DFT results

We ran VASP (PBE+U) on Ga18In18N36:Ba (thickness 600 nm, background doping 1e17 cm⁻³) and found that its level above the valence edge is 1.042 eV, its log10 of the SRH lifetime is -8.85 s, its open-circuit voltage is 1.13 V and its log10 of the dark current is -13.5 A/cm². When vacancy-ordered double perovskite Cs2TeBr6 (space group #225) is calculated with rev-vdW-DF2, the energy of formation is -1.14 eV per atom. We ran HSE06+D3 on Al1 Ga1 S3 (space group #36) and found that its calculated least direct gap is 3.57 eV, its density is 3.41 g/cm³ and its energy above competing phases is -4 meV/atom. We ran PBE on Th1 Zn2 (space group #191) and found that its energy of formation is -0.28 eV per atom. When Al2O3: α-Al2O3 with 3 H added, in charge state +1, structure 36ef7f is calculated with r2SCAN, the energy from the start is -1.16 eV. When Ca5Y2Se8 (space group Immm) (ion: Ca, by: vacancy) is calculated with the learned potential PET-MAD (on structures that it relaxed and DFT didn't), the migration barrier for Ca by vacancies, by a learned potential is 1.44 eV and the migration barrier for Ca by vacancies in all three directions, by a learned potential is 1.44 eV. We ran HSE06 on O8 Sr3 V2 (space group #166) and found that its calculated least direct gap is 5.48 eV. Measurements on it find a band gap of 3.45 eV (powder, 295 K, UV-visible diffuse reflectance). When Cu2 Hf1 Si2 (space group #139) is calculated with r2SCAN, harmonic, the lowest optical phonon at Γ (negative if imaginary) by r2SCAN is 135 cm⁻¹, the highest phonon at Γ without the LO shift by r2SCAN is 542 cm⁻¹, the lowest phonon among the waves that double the cell (negative if imaginary) by r2SCAN is 78 cm⁻¹, the most imaginary phonon (negative, or 0 if there is none) by r2SCAN is 0 cm⁻¹, the top of the phonon spectrum by r2SCAN is 542 cm⁻¹ and the mean phonon frequency by r2SCAN is 228 cm⁻¹. We ran r2SCAN on Ca1 Sc2 Si2 Th1 (space group #11) and found that its net moment is 0.36 μB per atom. When Al1 F2 H1 (space group #15) is calculated with r2SCAN, the volume is 10.2 Å³ per atom. When the (010) surface plane of Li1 O3 Pa1 (space group #63) is calculated with r2SCAN+rVV10, the ionization potential is 4.98 eV. We ran LDA on Na5C2H3Cl5 (space group #10) and found that its energy of formation is -1.37 eV per atom. We ran PBE on As6 Hg5 In5 Se4 (space group #115) and found that its net moment is 0.00 μB per atom. When SnS doped to 10^18.1 cm⁻³ with indium, grown at 700 °C in 10^−4 bar of hydrogen with the anion chemical potential a fraction 1 of the way from the anion-poor to the anion-rich limit, and subsequently annealed at 350 °C is calculated with VASP (PBEsol with hybrid band edges) (remark: hydrogen from H2 or its compound with the anion, whichever gives it the lower chemical potential), the log10 of the holes per cm³ is 19.87 and the log10 of the compensating charge per cm³ is 17.92. We ran r2SCAN on GaN: the GaN(10−10) surface with 2 N and 4 H added, structure 7eecde and found that its energy from the start is -8.37 eV. We ran r2SCAN+rVV10 on Ba1 F1 Sb1 Zn1 (space group #129) and found that its density is 6.02 g/cm³, its energy above competing phases is -27 meV/atom and its cohesive energy is 3.93 eV/atom.